DFT results

1. ordered W₀.₂₅Mo₀.₇₅Se₀.₂₅Te₁.₇₅, free-standing 2D crystal: PBEsol (remark: doubtful: it includes the strain energy of another functional's geometry) formation energy -0.2 eV/atom
2. fluorite IrO2 (Fm-3m): optB88-vdW formation energy -0.8 eV/atom [experimental value: IrO2 (P42/mnm): formation enthalpy -250 kJ/mol]
3. ScHfCo₄ (F4̄3m, No. 216): PBEsol lattice constant a 6.763 Å, density 9.859 g/cm³, mean distance to the nearest neighbour 2.526 Å
4. CdSiN₂ (R3m, No. 160), on the lattice of ZnSiN2: PBE (remark: without LO-TO splitting) highest zone-center phonon 1197 cm-1
5. Sr₂CoVO₆ (P4/mmm, No. 123), at 4 GPa: MACE-MPA-0 (machine-learned potential) volume 12 Å³/atom
6. TaMnNiAl (F-43m), on the lattice of TaMnIrAl: LDA mean distance to the nearest neighbour 2.602 Å, mean distance from the Ni site to its 8 nearest neighbours 2.602 Å
7. GeBi₂SeTe₃, free-standing 2D crystal: HSE06@PBE calculated smallest direct gap 0.840 eV
8. W3Ti (Cmmm), on the lattice of W3Mo: WC density of states within about 0.2 eV of the Fermi level 0.770 states/eV per atom, mean Fermi velocity 4.708 10⁵ m/s
9. PbCl₂ (P4₂/mnm, No. 136): r²SCAN volume 34 Å³/atom [experimental value: PbCl2 (Pnma): volume 25.91 Å³/atom (diffraction)]
10. PbPdO₂ (Imma, No. 74), +1.5% uniaxial strain along [001], other dimensions held: PBEsol calculated band gap 0.0 eV
11. GeBi2Te4, sheet: PBEsol+SOC (remark: doubtful) work function 4.6 eV
12. CdSiNSb (P3m1), at 1 GPa: PBE+D3(BJ) volume 21 Å³/atom